Computed values

When InSeY2 [No. 63] is calculated with DFT-HSE06, the calculated E_gap is 0.00 eV. We ran DFT-HSE06 on metamunirite (NaO3V) and found that its calculated E_gap is 4.65 eV. In experiments on NaO3V (C2/c), the band gap is 3.1 eV (powder, 295 K, diffuse reflectance). When P2Ru4Zn [No. 139] is calculated with DFT-r2SCAN, the calculated E_gap is 0.00 eV. We ran DFT-HSE06 on InN2Sc [No. 26] and found that its calculated E_gap is 2.77 eV. We ran DFT-r2SCAN on AlCr3 [No. 223] (without spin polarization) and found that its calculated E_gap is 0.00 eV. When Mo3Na2O16Te3 [No. 5] is calculated with HSE06+D3, the calculated E_gap is 3.68 eV. In the lab, it shows a band gap of 2.95 eV. When CdMgO2 [No. 166] is calculated with r²SCANh, the calculated E_gap is 2.90 eV. We ran GW (G₀W₀@HSE06) on CuP3Si16Sn12 [No. 1] (start: HSE06) and found that its calculated E_gap is 0.37 eV. We ran DFT-HSE06 on Sr2AlO3Br [P4/nmm] and found that its calculated E_gap is 5.18 eV. When SmAlGe2O7 [P21/c] is calculated with DFT-HSE06 (remark: 4f levels left out), the calculated E_gap is 5.44 eV. We ran DFT-HSE06 on MgHg2ZnTe4 [I-4] and found that its calculated E_gap is 1.33 eV. When clathrate-I Ge19I4Sb4 is calculated with HSEsol, the calculated E_gap is 1.75 eV. In experiments on Ge19I4Sb4 (phase not stated), the band gap is 1.16 eV (298 K).